K₄CdP₂ in #166, under uniaxial strain of -1.6% in the [112̄0] direction by r2SCAN meta-GGA → strain averaged over the two transverse directions 0.378 %
ordered Ga₀.₅Al₀.₅P in #115 by GFN1-xTB (tight binding) → GH 36.13 GPa, Young's modulus E in the Hill approximation 92.36 GPa, elastic stiffness coefficient c11 123.2 GPa, elastic stiffness coefficient c12 32.48 GPa, elastic stiffness coefficient c13 52.87 GPa, elastic stiffness coefficient c33 102.1 GPa
ordered Ta₀.₅Nb₀.₅N in #174 by RPBE → average DOS within approximately ±0.4 eV of the Fermi level 0.129 states/eV per atom
ScIn2GaO6 in R3 by DFT (PBE) → V/N 12.1 A^3/atom
CdSnO2 in P4mm by rev-vdW-DF2 → V/N 17.4 A^3/atom
BaCuTeF in P4/nmm by DFT (PBEsol) → computed electronic band gap 0.79 eV; vs experimental value: band gap 2.3 eV (P4/nmm, 298 K, bulk)
MnVO3 in R-3, at 3 GPa by DFT (PBEsol) (remark: doubtful) → average DOS within approximately ±0.2 eV of the Fermi level 0.389 states/eV per atom, spin polarisation near the Fermi level -75.83 %
Ag₃Sb in #59 by DFT (PBE) → V/N 20.2 A^3/atom; vs experimental value: volume 19.03 Å³/atom (diffraction)
HfZrTiN₃ in #156, +0.75% isotropic strain within the (0001) plane by PW91 → average DOS within approximately ±0.2 eV of the Fermi level 0.357 states/eV per atom
InTe in #194 by PW91 (remark: doubtful: it includes the strain energy of another functional's geometry) → energy relative to the R3m phase 48.39 meV atom⁻¹
α-quartz SiO₂, under uniaxial strain of +1% in the [0001] direction by DFT (PBE) → low-frequency dielectric constant 4.6; vs experimental value: unstrained SiO2 (hexagonal, P3121): static permittivity 4.5 (at 1 MHz)
Lu2RhCoC2 in Pmmm by MACE-MPA-0 (machine-learned potential) → GH 64.43 GPa, Young's modulus E in the Hill approximation 167.9 GPa